First-principles data

Compound & Space group & System & Theory & Remark & Result & expt. \\
\hline
CrB-type CaSi (100) surface & Cmcm, no. 63 & 13.5 Å film & PBEsol & - & DOS near E$_F$ (about ±0.2 eV) 0.539 states/eV per atom & - \\
AuGa & Pnma & (001) surface, 6.3 Å film & rVV10 & - & DOS near E$_F$ (about ±0.2 eV) 0.345 states/eV per atom & - \\
MgIn$_5$ & - & (10-10) thin film, about 10 Å thick ({11-20} on the underlying hexagonal axes), with Al for the outermost In & r2SCAN+D3(BJ)-ATM & doubtful & DOS near E$_F$ (about ±0.2 eV) 0.415 states/eV per atom & - \\
LuNiZnIn & F-43m, no. 216 & - & PBE & - & DOS near E$_F$ (about ±0.2 eV) 0.461 states/eV per atom; avg. Fermi velocity v$_F$ 5.090 10⁵ m/s & - \\
PdNiSi$_2$ (001) surface & P2$_1$/m, no. 11 & 17.5 Å film & PBE & - & DOS near E$_F$ (about ±0.2 eV) 0.381 states/eV per atom & - \\
Ag & - & (001) film, about 10 Å thick, with Ti for the outermost Ag & r2SCAN & - & DOS near E$_F$ (about ±0.2 eV) 0.589 states/eV per atom; spin polarisation in the vicinity of the Fermi level 41.58 %; largest on-site spin moment 1.507 μB & - \\
rock salt YAs & Fm-3m, no. 225 & - & LDA & - & DOS near E$_F$ (about ±0.2 eV) 0.119 states/eV per atom & - \\
NiCu$_5$ (010) surface & Cmmm, no. 65 & 10.6 Å film & optB88-vdW & - & DOS near E$_F$ (about ±0.2 eV) 0.397 states/eV per atom & - \\
HfSTe & P3m1, no. 156 & two-dimensional (2D) nanosheet, 4 layers & LDA & - & DOS near E$_F$ (about ±0.2 eV) 0.229 states/eV per atom & - \\
HfTiN2 & P4/mmm & (110) surface, 8.7 Å film & PBE & - & DOS near E$_F$ (about ±0.2 eV) 0.466 states/eV per atom & - \\
TaW & - & (100) thin film, about 11 Å thick & PBEsol & - & DOS near E$_F$ (about ±0.2 eV) 0.953 states/eV per atom & - \\
orthorhombic PtSi & Pnma, no. 62 & - & PBE & - & DOS near E$_F$ (about ±0.2 eV) 0.233 states/eV per atom & - \\
ordered W$_{0.5}$Mo$_{0.5}$ (010) surface & Imma, no. 74 & 6.7 Å film & PBEsol & - & DOS near E$_F$ (about ±0.2 eV) 0.833 states/eV per atom & - \\
ThCr2Si2-type LaCo$_2$P$_2$ & - & - & PBE & - & DOS near E$_F$ (about ±0.2 eV) 0.699 states/eV per atom; spin polarisation in the vicinity of the Fermi level 41.39 %; largest on-site spin moment 0.424 μB & ordered moment = 0.4 μB (tetragonal, for Co) \\
MoGeSi (010) surface & Fdd2, no. 43 & 6.6 Å film & PBEsol & - & DOS near E$_F$ (about ±0.2 eV) 0.682 states/eV per atom & - \\
AlW2 & Fmmm & (001) surface, 6.5 Å film & r2SCAN & - & DOS near E$_F$ (about ±0.2 eV) 1.113 states/eV per atom & - \\
Fe$_2$Ni (110) surface & I4/mmm, no. 139 & 3.5 Å film & PBE & - & DOS near E$_F$ (about ±0.2 eV) 1.135 states/eV per atom; spin polarisation in the vicinity of the Fermi level -67.12 %; largest on-site spin moment 2.834 μB & - \\
InPN2 & P3m1 & sheet, 2 layers & LDA & - & DOS near E$_F$ (about ±0.2 eV) 0.215 states/eV per atom & - \\
ordered Si$_{1.5}$Ge$_{0.5}$C (100) surface & I-4m2, no. 119 & 8.1 Å film & PBE & - & DOS near E$_F$ (about ±0.2 eV) 0.184 states/eV per atom & - \\
Heusler LiAg$_2$Sn (110) surface & - & 4.6 Å film & PBEsol & - & DOS near E$_F$ (about ±0.2 eV) 0.340 states/eV per atom & - \\
W$_2$Mo$_2$STe$_7$ & Pm, no. 6 & two-dimensional (2D) nanosheet, 1 layer & PBE+D3(BJ) & - & DOS near E$_F$ (about ±0.2 eV) 0.301 states/eV per atom & - \\
TiTaC2 & P4/mmm & (110) surface, 11.0 Å film & PBE & - & DOS near E$_F$ (about ±0.2 eV) 0.325 states/eV per atom & - \\
In$_2$CO & R3m, no. 160 & - & PBE & - & DOS near E$_F$ (about ±0.2 eV) 0.211 states/eV per atom & - \\
rock-salt ZrN & Fm-3m & (001) surface, 11.4 Å film & LDA & - & DOS near E$_F$ (about ±0.2 eV) 0.336 states/eV per atom & - \\
Fe$_2$Co$_5$ & - & (100) thin film, about 8 Å thick ({310} on the underlying cubic axes) & PW91 & - & DOS near E$_F$ (about ±0.2 eV) 1.268 states/eV per atom; spin polarisation in the vicinity of the Fermi level -72.42 %; largest on-site spin moment 2.870 μB & - \\
FeRh & - & (110) film, about 10 Å thick, with Mn for the outermost Fe & revPBE & - & DOS near E$_F$ (about ±0.2 eV) 0.945 states/eV per atom; spin polarisation in the vicinity of the Fermi level -26.22 %; largest on-site spin moment 3.673 μB & - \\
Ti$_2$HfCN$_2$ & I4/mmm, no. 139 & - & revPBE & - & DOS near E$_F$ (about ±0.2 eV) 0.378 states/eV per atom & - \\
L12 NdPt$_3$ (111) surface & - & 4.7 Å film & PBEsol & doubtful & DOS near E$_F$ (about ±0.2 eV) 1.699 states/eV per atom; spin polarisation in the vicinity of the Fermi level 46.54 % & - \\
WNbO4 & Cmmm & (010) surface, 3.5 Å film & optB88-vdW & - & DOS near E$_F$ (about ±0.2 eV) 0.514 states/eV per atom & - \\
Y3Si2I & P-3m1 & (11-20) surface, 8.3 Å film & PBEsol & - & DOS near E$_F$ (about ±0.2 eV) 0.522 states/eV per atom & - \\
hcp Cu & - & - & PBEsol & - & DOS near E$_F$ (about ±0.2 eV) 0.310 states/eV per atom; avg. Fermi velocity v$_F$ 10.50 10⁵ m/s & - \\
MoReS$_4$ & Cm, no. 8 & two-dimensional (2D) nanosheet, 3 layers & PBE+D3(BJ) & - & DOS near E$_F$ (about ±0.2 eV) 0.459 states/eV per atom & - \\